W$_{2}$GeSi$_{3}$ [C2] / optB88-vdW / calculated band gap: 0.00 eV
Ca$_{5}$OSe$_{4}$ [I$\bar{4}$m2] / optB86b-vdW / calculated band gap: 2.65 eV
Co5Al3 [Im-3m] / PBEsol+SOC / calculated band gap: 0.00 eV
Al$_{3}$P$_{2}$Bi [P$\bar{4}$m2] / HSE06 hybrid DFT / calculated band gap: 0.72 eV
Sc6Co4NiPd [I4/mmm] / PBEsol+DMFT / calculated band gap: 0.00 eV
Al5NPAs3 [Cm] / r²SCAN0+SOC / calculated band gap: 2.16 eV
MgZn$_{2}$O$_{3}$ (magnesium zinc oxide) [I$\bar{4}$m2], at 2 GPa / SCAN / calculated band gap: 1.92 eV [experimental value: MgZn2O3 (alloy, P63mc): band gap = 3.99 eV (film, optical transmission)]
KNa$_{2}$AuS$_{2}$ (potassium sodium gold sulfide) [Pnnm] / HSE06 hybrid DFT / calculated band gap: 3.24 eV
CdZn2S3 [I-4m2], +0.75% biaxial strain in the (001) plane / PBE0 / calculated band gap: 3.44 eV
K2MgZnAs2 [P-4m2] / DD-PBE0 / calculated band gap: 1.19 eV
MgCd$_{2}$S$_{3}$ (magnesium cadmium sulfide) [P3m1], -2% biaxial strain in the (0001) plane / HSE06 hybrid DFT / calculated band gap: 2.50 eV
Ca4NPTe [Cmcm] / HSE06 hybrid DFT / calculated band gap: 1.54 eV